Simulation summary

| compound | space group | case | method | remark | result | measured |
|---|---|---|---|---|---|---|
| Ti3W5 | Im-3m, #229 | - | GGA-PBEsol | - | Poisson's ratio (Hill average) 0.374; longitudinal speed of sound in a polycrystal 4.739 km/s; transverse speed of sound in a polycrystal 2.127 km/s; elastic Debye temperature 286.5 K | - |
| hexagonal actinium oxide | - | at p = 8 GPa | HSE06 | - | calculated smallest direct gap 5.340 eV | - |
| Ga4Te3Se3 | P1 | at 4 GPa | HSE06 | - | volume 26.0 Å³ per atom | - |
| BaIn2 | Imma, #74 | - | r²SCAN | - | lattice constant a 5.275 Å; lattice constant b 8.611 Å; lattice constant c 8.616 Å; density 6.229 g/cm³; mean distance to the nearest neighbour 3.189 Å | - |
| AuO2Rb | Cmcm, #63 | - | DD-RSH-CAM | - | calculated band gap 5.66 eV | - |
| solid hydrogen peroxide (HO) | - | at p = 4 GPa | rVV10 | - | calculated smallest direct gap 4.375 eV | - |
| Bi4P2Se3 | P-3m1, #164 | - | TASK | - | calculated band gap 1.02 eV | - |
| ordered Zr0.5Hf0.5Se2 | C2/m, #12 | - | HSE06 | - | calculated band gap 1.05 eV | - |
| GaMoNi | I4mm, #107 | at the lattice parameters of TaNiGa | LDA | - | density of states within about 0.2 eV of the Fermi level 0.648 states/eV per atom; mean Fermi velocity 3.656 10⁵ m/s | - |
| Cu5Ge | R32, #155 | (0001) plane strained biaxially by +0.8% | LDA | - | calculated band gap 0.00 eV | - |
| Ag3VSe4 | P-43m | - | GGA-PBEsol | - | formation energy -0.29 eV per atom | - |
| Ca2IrO3 | Immm, #71 | - | SevenNet-0 (machine-learned potential) | - | volume 13.7 Å³ per atom | - |
| AsCaMgPSr | Cmc2_1, #36 | - | EV93 | - | hole mass (harmonic mean over directions) 0.633 m_e | - |
| AsBe2P3Si2 | C2, #5 | - | GGA-PBEsol | - | electron effective mass 0.32 electron masses | - |
| RhPtAl2 | P4/mmm | - | r²SCAN | - | volume 13.8 Å³ per atom | - |
| CuHfN2 | I4_1/amd, #141 | - | r²SCAN | - | formation energy -0.84 eV per atom | - |
| ZrRuPdGa | F-43m | - | PET-OMat-S (machine-learned potential) | - | volume 16.2 Å³ per atom | - |
| tetragonal scheelite bismuth vanadate | I4_1/a, #88 | +2% [001] uniaxial strain | r2SCAN+D3(BJ) | - | volume 12.7 Å³ per atom | unstrained BiVO4 (Pbcn): volume = 13.51 Å³/atom (diffraction) |
| Ba2LaO6Ru | P-1, #2 | (100) in-plane biaxial strain of +1%, no out-of-plane cell relaxation | HSE06 | not the ground state; without LO-TO splitting | highest zone-center phonon 741 cm⁻¹ | - |
| CaGaNi2 | R-3m, #166 | - | GGA-PBEsol | - | resistivity times mean free path, ρλ (mean over directions) 9.321 10⁻¹⁶ Ω m²; resistivity times mean free path, ρλ (in the basal plane) 6.990 10⁻¹⁶ Ω m²; resistivity times mean free path, ρλ (along c) 27.98 10⁻¹⁶ Ω m²; Poisson's ratio (Hill average) 0.306; longitudinal speed of sound in a polycrystal 4.709 km/s; transverse speed of sound in a polycrystal 2.491 km/s | - |
| AlIn5P6 | P3m1, #156 | - | r2SCAN+rVV10 | - | volume 24.6 Å³ per atom | - |
| BaSbSi | P-6m2, #187 | - | vdW-DF3-opt2 | - | density of states within about 0.2 eV of the Fermi level 0.560 states/eV per atom; mean Fermi velocity 6.028 10⁵ m/s | - |
| Zr3W3Ge2Si | P-62m | - | GGA-PBEsol | - | elastic constant C33 253.1 GPa; elastic constant C44 120.2 GPa; Poisson's ratio (Hill average) 0.297; longitudinal speed of sound in a polycrystal 5.357 km/s; transverse speed of sound in a polycrystal 2.879 km/s; elastic Debye temperature 373.7 K | - |
| GeHf2N | P6_3/mmc, #194 | (0001) plane strained biaxially by +1.2% | rev-vdW-DF2 | - | volume 15.4 Å³ per atom | - |